First-principles data

Within AM05, the α-MoSi2(110) surface in I4/mmm, no. 139 (9.1 Å thick) is found to have an E_vac − EF of 4.2 eV. In experiments on MoSi2 (I4/mmm), the work function is 4.73 eV.
Within r²SCAN, Al3Ga3As3SbP2 in P31m, no. 157 is found to have a calculated largest spacing between adjacent energy levels near the Fermi level of 1.483 eV and a calculated gap between the highest occupied and lowest unoccupied levels of 1.483 eV.
The point defect C(i)^0 in Fe in I4/mmm, no. 139 (relative to the pure elements, supercell of 32 atoms) was studied in PET-OMat-S (machine-learned potential) (remark: doubtful), where its E_form equals 0.6 eV.
Ag substituting for Au in Li2AuGe in F-43m (1 in 8) was studied in PBE, where its density of states N(E) averaged over approximately EF ± 0.4 eV equals 0.252 states/eV per atom.
Within vdW-DF-cx, the point defect In(Sn) (site 1 of 2) in epsilon-Sn2Au (1-in-16 replacement) is found to have a density of states N(E) averaged over approximately EF ± 0.4 eV of 0.402 states/eV per atom.
Within PBE, MnFe2Co in P4mm is found to have a total magnetic moment per atom of 2.0 Bohr magnetons per atom.
the ZnHg2SeTe2(100) surface in Imm2, no. 44 (4.4 Å thick) was studied in LDA, where its valence band maximum below the vacuum level equals 5.4 eV.
The point defect Vac(Hf)^0 in TiZrHf2O8 in I-42m, no. 121 (24-atom supercell) was studied in PW91, where its net μ_spin per cell equals 4 Bohr magnetons and its largest single-site spin moment (m_max) equals 0.343 Bohr magnetons.
Within revPBE, the NbTaC2(11-20) surface in P-6m2, no. 187 (5.6 Å thick) is found to have an E_vac − EF of 3.7 eV.
Within SevenNet-l3i5 (machine-learned potential), a neutral W-on-Ti antisite in TiWCu in P3m1 (27-atom cell, from the pure elements) is found to have an E_form of 1.1 eV.
Within PBE, a thin (0001)-oriented layer of AlN (approximately 15 Å thick, with In on the outermost Al sites) is found to have a valence band maximum below the vacuum level of 2.6 eV.
Sc2InN3 in Amm2, no. 38 was studied in PBEsol, where its density equals 4.994 g cm⁻³, its average nearest-neighbor distance ⟨dNN⟩ equals 2.137 Å, its lattice constant a equals 4.563 Å, its lattice parameter b equals 3.718 Å, its lattice constant c equals 19.35 Å and its average bond length from Sc to its 4 closest atoms equals 2.172 Å.
rock salt NaH was studied in r²SCAN, where its average volume per atom equals 14 Å³/atom. In experiments on it, the volume is 14.53 Å³/atom (diffraction).
Within PBEsol, the point defect Sn(Hf) (next to 4 C and 2 N) in Hf4C3N in Pm-3m, no. 221 (1-in-16 replacement) is found to have a lattice constant a of 4.586 Å, an average bond length at the dopant site (6 nearest neighbors) of 2.324 Å and a relative variation of the volume per atom of 0.583 %.
Within PET-MAD-S 1.6+D3(BJ) (machine-learned potential), GaAlIn2Sb4 in I-42m, no. 121 is found to have a polycrystalline P-wave velocity of 3.802 km s⁻¹, a speed of sound (shear waves, polycrystal) of 2.073 km s⁻¹ and a θD from elastic constants of 218.0 K.
Within PBEsol, the (100) face of naumannite (Ag2Se) (4.5 Å thick) is found to have a CBM depth below vacuum of 4.2 eV.